Calculated properties

Within PBEsol, Al substituting for Co in WCoSi4 (space group P4/mmm) (1 in 4) is found to have a density of states within about 0.4 eV of the Fermi energy of 0.427 states/eV per atom.

A Li substitutional on Mg (Li_Mg) in MgCuAl2 (space group Cmcm) (1 of 12 replaced) was studied in PBEsol, where its density of states within about 0.4 eV of the Fermi energy equals 0.272 states/eV per atom.

Within PBE, 2H-gold (remark: doubtful) is found to have a density of states within about 0.4 eV of the Fermi energy of 0.281 states/eV per atom.

Within PBEsol, yavapaiite-type BaMoP2O8 is found to have a density of states within about 0.4 eV of the Fermi energy of 0.244 states/eV per atom, a spin polarization near E_F of 99.19 % and a largest local magnetic moment (spin contribution) of 1.665 μB. Experimentally, it has an ordered moment of 1.42 μB (for Mo, with a calculated covalent form factor, at 1.5 K, by neutron diffraction, on a powder).

Ga substituting for Si (site 1 of 2) in Pt8GeSi3 (space group C2/m) (16.7% Ga) was studied in WC, where its density of states within about 0.4 eV of the Fermi energy equals 0.296 states/eV per atom.

TiZrGe2Si2 (space group F222) was studied in WC+SOC, where its density of states within about 0.4 eV of the Fermi energy equals 0.373 states/eV per atom.

Within GFN1-xTB (tight binding), Si3C (space group P-4m2) ((001) biaxial strain, ε_∥ = +1.2%) is found to have a density of states within about 0.4 eV of the Fermi energy of 0.179 states/eV per atom.

Within PBE, Si2CGe (space group P3m1) is found to have a density of states within about 0.4 eV of the Fermi energy of 0.191 states/eV per atom.

Nb2WMoSe8 (space group Pmm2) was studied in MS2, where its density of states within about 0.4 eV of the Fermi energy equals 0.405 states/eV per atom.

A Cu substitutional on Pt (Cu_Pt) in MnPt2Ni9 (space group P2/m) (1 of 4 replaced) was studied in PBEsol, where its density of states within about 0.4 eV of the Fermi energy equals 1.335 states/eV per atom, its spin polarization near E_F equals -34.31 %, its total spin moment m_s of the cell equals 17.82 μB and its largest local magnetic moment (spin contribution) equals 3.074 μB.

A Hf substitutional on Ta (Hf_Ta) in TiTaW2 (space group Pmmm) (1 of 8 replaced) was studied in PBEsol, where its density of states within about 0.4 eV of the Fermi energy equals 1.061 states/eV per atom.

A Ta substitutional on Nb (Ta_Nb) in a sheet of NbWS2Te2 (with 16.7% tantalum) was studied in PBEsol, where its density of states within about 0.4 eV of the Fermi energy equals 0.669 states/eV per atom.

A Mg substitutional on In (Mg_In) in LuAu2In (space group Fm-3m) (1 of 8 replaced) was studied in r2SCAN, where its density of states within about 0.4 eV of the Fermi energy equals 0.375 states/eV per atom.

A neutral La vacancy defect (Vac_La) in LaIr3B2 (space group P6/mmm) (cell size N_atoms = 36) was studied in r2SCAN+rVV10, where its density of states within about 0.4 eV of the Fermi energy equals 0.351 states/eV per atom.

Within LDA, C11b tungsten silicide is found to have a density of states within about 0.4 eV of the Fermi energy of 0.137 states/eV per atom.

Within PBEsol, TaTiNb2C2 (space group P3m1) is found to have a density of states within about 0.4 eV of the Fermi energy of 0.594 states/eV per atom.

Within r2SCAN, MoNiSi (space group F-43m) is found to have a density of states within about 0.4 eV of the Fermi energy of 0.592 states/eV per atom, a spin polarization near E_F of 42.82 % and a largest local magnetic moment (spin contribution) of 1.333 μB.

Within LDA, a P substitutional (P_Sn) in lonsdaleite-type elemental tin (1 of 36 replaced) is found to have a density of states within about 0.4 eV of the Fermi energy of 0.199 states/eV per atom.

Ge substituting for Si (8-fold site) in BaIn4Si3 (space group P4/mmm) (8.33% Ge) was studied in revPBE, where its density of states within about 0.4 eV of the Fermi energy equals 0.484 states/eV per atom.

Within r2SCAN+rVV10, TaMoS2Te2 (space group P-6m2) (remark: doubtful) is found to have a density of states within about 0.4 eV of the Fermi energy of 0.475 states/eV per atom.

Within rSCAN, Si4GeC3 (space group P3m1) is found to have a density of states within about 0.4 eV of the Fermi energy of 0.199 states/eV per atom.

Within r2SCAN, a neutral B interstitial defect (B_i) in MoW2N3 (space group R32) (cell size N_atoms = 24) is found to have a density of states within about 0.4 eV of the Fermi energy of 0.415 states/eV per atom.

Within RPBE, a neutral N interstitial defect (N_i) in Ti8C5 (space group R-3m) (cell size N_atoms = 26) (remark: doubtful: the average over energy may be far from the value at the Fermi level itself, and can even change the other way) is found to have a density of states within about 0.4 eV of the Fermi energy of 0.465 states/eV per atom.

An As substitutional on Se (As_Se) (site 2 of 4) in TaMo3S4Se4 (space group P3m1) (with 8.33% arsenic) was studied in GFN1-xTB (tight binding) (remark: doubtful: it relaxed to a cell whose proportions differ from the given one's by over 8%), where its density of states within about 0.4 eV of the Fermi energy equals 0.380 states/eV per atom.

Within PBEsol, CaGaN (space group P4/nmm) (remark: doubtful: the k-mesh, or the interpolation on it, may be too coarse) is found to have a density of states within about 0.4 eV of the Fermi energy of 0.163 states/eV per atom.

Within rev-vdW-DF2, CrPt3Se8 (space group P2/m) is found to have a density of states within about 0.4 eV of the Fermi energy of 0.267 states/eV per atom, a spin polarization near E_F of 22.20 % and a largest local magnetic moment (spin contribution) of 2.752 μB.

A Ga substitutional on Si (Ga_Si) (next to 2 Nb, 6 Si and 4 Ta) in NbTaSi2 (space group Pmm2) (with 25% gallium) was studied in r2SCAN, where its density of states within about 0.4 eV of the Fermi energy equals 0.370 states/eV per atom.

A P substitutional on Se (P_Se) (site 3 of 5) in Pt3TeSe5 (space group P3m1) (with 20% phosphorus) was studied in r2SCAN+D3(BJ) (remark: doubtful: the average over energy may be far from the value at the Fermi level itself, and can even change the other way), where its density of states within about 0.4 eV of the Fermi energy equals 0.273 states/eV per atom.

Within r2SCAN, a Zn substitutional on Au (Zn_Au) (site 2 of 3) in Au5CuSn6 (space group P-3m1) (with 20% zinc) is found to have a density of states within about 0.4 eV of the Fermi energy of 0.344 states/eV per atom.

Within PBE, a neutral Hf vacancy defect (Vac_Hf) in HfTe2 (hafnium(IV) telluride) (space group P-3m1) (cell size N_atoms = 27) is found to have a density of states within about 0.4 eV of the Fermi energy of 0.377 states/eV per atom.

Fe3Co (space group P4/mmm) was studied in r2SCAN, where its density of states within about 0.4 eV of the Fermi energy equals 0.404 states/eV per atom, its spin polarization near E_F equals -30.51 % and its largest local magnetic moment (spin contribution) equals 2.749 μB.

A Ge substitutional on C (Ge_C) (next to 1 Nb, 4 Ta and 1 Ti) in TiTa2NbC4 (space group Cmmm) (with 25% germanium) was studied in LDA, where its density of states within about 0.4 eV of the Fermi energy equals 0.404 states/eV per atom.